DFT results

Formula	Symmetry	Method	Remark	Result	lab value
TmBiO3	R3c	HSE06	4f levels left out	calculated band gap 4.3 eV	-
CsInSrTe3	Cmcm, orthorhombic	PBE	-	net moment 0.0 μB per atom	-
Ag3O3Tl	R3m, rhombohedral	r²SCAN	-	energy of formation -0.3 eV per atom	-
Al4MnRh2	R-3m, rhombohedral	r²SCAN	-	net moment 0.0 μB per atom	-
BiH2ILi6	P63/mmc, hexagonal	DD-RSH-CAM with spin-orbit coupling	-	calculated band gap 2.1 eV	-
V4Cr2C3H3	C2/m, monoclinic	r²SCAN	-	energy of formation -0.3 eV per atom	-
BaCs2Ge4	P-4m2, tetragonal	r²SCAN+rVV10	-	density 4.52 g/cm³; energy above competing phases 190 meV/atom; cohesive energy 3.14 eV/atom; states at Fermi level 0.41 per eV per atom	-
AgCuIn2Se4	I-4	HSE06	-	calculated band gap 0.8 eV	AgCuIn2Se4 (alloy, I-42d): band gap 1.14 eV (film, optical absorption)